Computed values

We ran HSE06@PBE on an atomically thin sheet of WMoSe<sub>4</sub> (tungsten molybdenum selenide) in C2/m, #12 (1 ML) and found that its calculated bandgap energy is 2.04 eV. When Mo0.5W0.5Se2 (monolayer, P63/mmc) is measured, the optical gap is 1.57 eV (monolayer, 300 K, photoluminescence). We ran DFT (PBEsol) on a film, in (11-20) orientation, of Ca<sub>2</sub>N (calcium nitride) (t ≈ 9 Å, outermost Ca atoms replaced with Ba) and found that its DOS near E<sub>F</sub> (about ±0.2 eV) is 0.358 states/eV per atom. When P-site As (site 7 of 8) in YTh<sub>3</sub>P<sub>8</sub> (yttrium thorium phosphide) in Pm, #6 (1 in every 16 substituted) is calculated with DFT (PBEsol), the substitutional energy is 0.13 eV. We ran WC on GeC<sub>2</sub>N<sub>4</sub> in Pn-3m, #224 and found that its V/N is 23.3 Å3/atom. We ran DFT (PBEsol) on Mn<sub>2</sub>ZnS<sub>3</sub> (manganese zinc sulfide) in Immm, #71 (remark: not the ground state; without LO-TO splitting) and found that its ω<sub>max</sub>(Γ) is 272 cm⁻¹. We ran DFT (PBE) on the (11-20) surface plane of InGaS<sub>3</sub> (indium gallium sulfide) in R3c, #161 (12.9-Å-thick slab) and found that its surface formation energy is 0.03 J m-2. When a neutral missing Pt atom in L10 NiPt (supercell size: 32 atoms) is calculated with DFT (PBEsol), the DOS near E<sub>F</sub> (about ±0.4 eV) is 1.440 states/eV per atom, the electron spin polarization in an energy window around E<sub>F</sub> is -42.21 %, the cell spin magnetic moment is 17.11 μB and the maximum local spin moment is 0.811 μB. When the (110) surface of ZnTe in F-43m (13.1 Å film) is calculated with DFT (PBEsol), the valence band maximum below the vacuum level is 5.19 eV. Experimentally, it has an ionisation energy of 5.76 eV ((110) face). When rutile-type RuO<sub>2</sub> (1 0 0) (4.5-Å-thick slab) is calculated with DFT (PBEsol), the calculated bandgap energy is 0.00 eV. Experimentally, bulk RuO2 (P42/mnm) has a band gap of 0 eV (a metal, no gap). We ran MACE-MPA-0 (machine-learned potential) on the (1 1 0) surface plane of Mn-Co-Pd compound MnCo<sub>2</sub>Pd in P4mm, #99 (3.9-Å-thick slab) and found that its surface formation energy is 1.79 J m-2. We ran DFT (PBEsol) on Ta substituting for Ti in ilmenite NiTiO3 in R-3 (1 in 8) and found that its lattice parameter a is 5.027 Å, its unit cell dimension c is 13.63 Å, its ⟨d⟩ from the doped site to its 6 NNs is 1.998 Å and its relative change in mean atomic volume is 1.398 %. When the Tl-Bi compound TlBi in F-43m, #216 is calculated with rVV10 (remark: doubtful: it includes the strain energy of another functional's geometry), the formation energy per atom is 0.27 eV/atom. We ran PBE+D3 on the (001) surface of alpha-cristobalite GeO2 in P41212 (5.4 Å film) and found that its surface formation energy is 1.51 J m-2. When neutral interstitial N in α-Si<sub>3</sub>N<sub>4</sub> (supercell size: 28 atoms) is calculated with r2SCAN meta-GGA, the cell spin magnetic moment is 1 μB and the maximum local spin moment is 0.281 μB. When MnP-type NiSi (0 0 1) in Pnma, #62 (11.0-Å-thick slab) is calculated with r2SCAN meta-GGA, the work function is 4.46 eV. Measurements on NiSi (Pnma) find a work function of 4.84 eV (approximate value). We ran DFT (PBEsol) on the (100) surface of Sc3Al2N5 in C2/m (8.8 Å film) and found that its mean nearest-neighbour distance is 1.995 Å, its extent of the slab's atomic coordinates along the surface normal is 7.601 Å and its minimum nearest-neighbour distance is 1.864 Å. When CuPt-type InGaP<sub>2</sub> (11-20) (10.0-Å-thick slab) is calculated with r2SCAN meta-GGA, the calculated bandgap energy is 1.33 eV. Experiment gives bulk Ga0.5In0.5P (CuPt-ordered, R3m) a band gap of 1.85 eV (298 K, ordered alloy, smallest gap observed). When Sn<sub>4</sub>Ge<sub>4</sub>SSe<sub>5</sub>Te<sub>2</sub> in Pm, #6 is calculated with optB88-vdW, the conduction-band effective mass is 0.29 m0. When the (1 0 0) surface plane of Co<sub>2</sub>NiSi<sub>6</sub> (cobalt nickel silicide) in I4/mmm, #139 (5.6-Å-thick slab) is calculated with r2SCAN+rVV10 (remark: doubtful: it includes the strain energy of another functional's geometry), the surface formation energy is 2.05 J m-2. We ran HSEsol on Al<sub>5</sub>PAs<sub>3</sub>Sb (0 1 0) in Imm2, #44 (6.1-Å-thick slab) (remark: doubtful: the cell's symmetry or starting geometry may have kept it from a lower structure) and found that its calculated lowest direct bandgap is 0.859 eV. When ScSi<sub>2</sub>NbO<sub>8</sub> in I-4m2, #119 is calculated with PBE0, the calculated bandgap energy is 5.36 eV. When a neutral missing Se atom (next to 3 Ti) in TiSn<sub>2</sub>S<sub>4</sub>Se<sub>2</sub> in P3m1, #156 (supercell size: 36 atoms) is calculated with r2SCAN+D3(BJ), the calculated width of the largest electronic gap close to E<sub>F</sub> is 0.282 eV and the calculated HOMO-LUMO gap is 0.000 eV. We ran PBE+D3(BJ) on a neutral Te vacancy (next to 3 Sb and 3 Sn) in a sheet of SnBiSbTe4 (28-atom cell) and found that its valence band maximum below the vacuum level is 4.31 eV. When AlIn3P2As2 in Pm is calculated with PET-OMat-S+D3(BJ) (machine-learned potential), the formation energy per atom is -0.23 eV/atom.